DFT results

HfZr$_4$ in Immm, No. 71, (010) in-plane biaxial strain of +1% by hybrid DFT (HSE06) → calculated band-gap energy 0.0 eV
SrMg2P2 in P-3m1 by DSH → calculated band-gap energy 2.4 eV
defect chalcopyrite cadmium aluminum selenide by DD-r²SCANH → calculated band-gap energy 3.7 eV [experiment: band gap = 3.07 eV (single crystal, 85 K, transmittance and reflectance)]
Pb$_5$S$_4$Te in R-3m, No. 166 by HISS → calculated band-gap energy 1.0 eV
As$_{12}$Mg$_4$P$_6$S in I-43m, No. 217 by hybrid DFT (HSE06) → calculated band-gap energy 1.0 eV
GeNiPtSi in Pmm2, No. 25 by PBEsol+DMFT → calculated band-gap energy 0.0 eV
As$_2$EuMg$_2$ in P-3m1, No. 164, (0001) in-plane biaxial strain of -1.5%, no out-of-plane cell relaxation by DFT (LDA) → calculated band-gap energy 0.0 eV
Al$_2$SSe$_2$ in Cm, No. 8 by PBEsol+D3(BJ) → calculated band-gap energy 2.2 eV
P$_2$Ru$_2$Y in I4/mmm, No. 139, under +3.38% shear between [100] and [001] by DFT (PBEsol) → calculated band-gap energy 0.0 eV
GaMgPt$_2$ in I4/mmm, No. 139 by hybrid DFT (HSE06) → calculated band-gap energy 0.0 eV
bismuth sulfobromide (BiSBr) in P6$_3$mc, No. 186 by r²SCAN50 → calculated band-gap energy 4.3 eV [experiment: BiSBr (Pnma): band gap = 1.95 eV (experimental value quoted from Springer Materials)]
PtSeBr2 in P21/m by rev-vdW-DF2 → calculated band-gap energy 0.9 eV
AlBeInSe$_4$ in I-4, No. 82 by DFT (PBEsol) → calculated band-gap energy 1.6 eV
La$_2$Li$_3$Ru in R-3m, No. 166 by DFT (LDA) → calculated band-gap energy 0.0 eV
tungsten trioxide (WO$_3$) in P-42$_1$m, No. 113, (100) in-plane biaxial strain of -0.75% by DFT (PBEsol) → calculated band-gap energy 1.4 eV [experiment: WO3 (P21/c): band gap = 2.6 eV (n-type)]
Al$_3$RhRu$_4$Ti$_2$ in P4mm, No. 99 by DFT (r2SCAN) → calculated band-gap energy 0.0 eV
Au$_8$MnNiSc$_2$ in I4/mmm, No. 139 by PBEsol+DMFT → calculated band-gap energy 0.0 eV
AsAuS in Pnma, No. 62, in the CuAsS lattice by TM → calculated band-gap energy 0.0 eV
C$_2$CoN$_2$S$_2$ in C2/m, No. 12 by r²SCAN+rVV10 → calculated band-gap energy 0.8 eV [experiment: band gap = 3.2 eV (powder, diffuse reflectance)]
Au$_2$Ti$_3$W in P4/mmm, No. 123 by DFT (r2SCAN) → calculated band-gap energy 0.0 eV
AsCdP in I2$_1$2$_1$2$_1$, No. 24 by HSEsol → calculated band-gap energy 1.1 eV
HgMgP$_4$Sn$_2$ in I-4, No. 82, +1.6% strain along the [001] axis, no transverse cell relaxation by WC → calculated band-gap energy 0.4 eV
Cs4Li4Te3Se in I4mm by hybrid DFT (HSE06) → calculated band-gap energy 3.1 eV
HfMgPd$_2$ in Fm-3m, No. 225, (111) in-plane biaxial strain of +3% by r²SCAN-L → calculated band-gap energy 0.0 eV